Q: What does AM05 give for Sc2Se3 (space group Pnma)?
A: The volume is 21 Å³/atom.

Task: estimate the optB88-vdW result for Nb<sub>2</sub>Ni<sub>3</sub>Co (space group R-3m).
Answer: volume 13 Å³/atom

Q: What does TM give for bismuth monotelluride (space group Fm-3m)?
A: The volume is 33 Å³/atom.
Experimentally, BiTe (Fm-3m) has a volume of 33.85 Å³/atom (diffraction).

Q: What does MACE-MPA-0 (machine-learned potential) give for Zr<sub>4</sub>Au (space group I4/mmm)?
A: The volume is 22 Å³/atom.

Q: What does PBEsol give for MgHfRhGa (space group F-43m)?
A: The volume is 16 Å³/atom.

Task: estimate the r2SCAN result for V<sub>3</sub>Ni<sub>2</sub> (space group I4/mmm).
Answer: volume 12 Å³/atom

Q: What does PBEsol give for CdBi<sub>4</sub>Sb<sub>4</sub>Se (space group R3m) (remark: doubtful: it relaxed to a cell whose proportions differ from the given one's by over 8%)?
A: The volume is 38 Å³/atom.

Q: What does HSE06 give for SiGe<sub>2</sub> (space group Imm2)?
A: The volume is 22 Å³/atom.

Q: What does r2SCAN give for La<sub>2</sub>Ni<sub>3</sub>Ge (space group R-3m)?
A: The volume is 17 Å³/atom.

Task: estimate the LDA result for LuZr<sub>3</sub>N<sub>4</sub> (space group Pm-3m).
Answer: volume 12 Å³/atom

Q: What does PBEsol give for Zn<sub>2</sub>Hg<sub>4</sub>Se<sub>5</sub>Te (space group P3m1)?
A: The volume is 28 Å³/atom.

Q: What does BEEF-vdW give for Sr<sub>2</sub>BiH<sub>2</sub> (space group I4/mmm)?
A: The volume is 24 Å³/atom.